| Compound | Symmetry | Case | Theory | Remark | Result | experiment |
|---|---|---|---|---|---|---|
| CuNiSr2 | R3m | (11-20) face, 6.2 Å film | DFT (r2SCAN) | - | surface energy 0.73 J/m2 | - |
| HfZrTi2As2 | I4mm | (100) surface, 7.5 Å film | r2SCAN+SOC | doubtful: it includes the strain energy of another functional's geometry | surface energy 1.99 J/m2 | - |
| Y2CS | R-3m | N substituting for C, 1 in 7 | DFT (LDA) | - | calculated gap between filled and empty levels 0.000 eV | - |
| Li4Cs2AsSb | Pmm2 | neutral vacant antimony site (Va_Sb), 32-atom cell | r2SCAN+D3(BJ) | - | net spin moment of the cell 0.993 μB; largest spin moment on one atom 0.017 μB | - |
| half-Heusler IrTaGe | - | (1 1 0) face, 8.4 Å film | r2SCAN+D3(BJ) | - | surface energy 2.92 J/m2 | - |
| spinel VMg2O4 | - | magnesium-site silver (Ag_Mg), 1 in 8 | optB88-vdW | - | density of states within about 0.4 eV of the Fermi level 0.343 states/eV per atom; spin polarisation near the Fermi level 95.52 %; net spin moment of the cell 3 μB; largest spin moment on one atom 0.880 μB | - |
| ScMn4Al8 | C2/m | Tl substituting for Al (12-fold site), 1 in 16 | optPBE-vdW | - | density of states within about 0.4 eV of the Fermi level 0.744 states/eV per atom | - |
| Ag4PdMg5 | P4/mmm | - | SOGGA | doubtful: it includes the strain energy of another functional's geometry | formation energy -0.31 eV/atom | - |
| CoScCa3O6 | R-3c | cobalt-site zinc (Zn_Co), 1 in 4 | hybrid DFT (HSE06) | doubtful | calculated widest gap near the Fermi level 1.693 eV | - |
| Sn2TiO4 | P42/mbc | Si substituting for Sn, 1 in 8 | DD-RSH-CAM | - | calculated widest gap near the Fermi level 1.090 eV; calculated gap between filled and empty levels 1.090 eV | undoped Sn2TiO4 (P42/mbc): band gap = 1.5 eV (powder, surface photovoltage spectroscopy) |
| CdFrI3 | C2/m | - | hybrid DFT (HSE06) | - | calculated smallest direct gap 3.846 eV | - |
| Ag5Pd4 | I4/mmm | (0 0 1) face, 4.0 Å film | r2SCAN+D3(BJ) | - | surface energy 1.71 J/m2 | - |
| delta-Ni2Al3 | P-3m1 | aluminum-site chromium (Cr_Al) (6-fold site), 1 in 18 | DFT-PBEsol | - | density of states within about 0.4 eV of the Fermi level 0.386 states/eV per atom; spin polarisation near the Fermi level 17.94 %; net spin moment of the cell 3.055 μB; largest spin moment on one atom 2.617 μB | - |
| Zn2IrMg2 | C2/c | (0 0 1) face, 13.2 Å film | DFT (r2SCAN) | - | density of states within about 0.2 eV of the Fermi level 0.233 states/eV per atom | - |
| Pt4Co3Mn2Fe | Amm2 | - | DFT-PBEsol | - | density of states within about 0.4 eV of the Fermi level 1.018 states/eV per atom; spin polarisation near the Fermi level -7.56 %; largest spin moment on one atom 3.552 μB | - |
| Zn2HgCd3Te6 | P1 | tellurium-site bromine (Br_Te) (site 6 of 6), 1 in 18 | DFT (r2SCAN) | - | lattice constant a 4.506 Å; lattice constant b 9.120 Å; lattice constant c 10.20 Å; mean distance from the doped site to its 4 nearest neighbours 2.997 Å; change in volume per atom 0.806 % | - |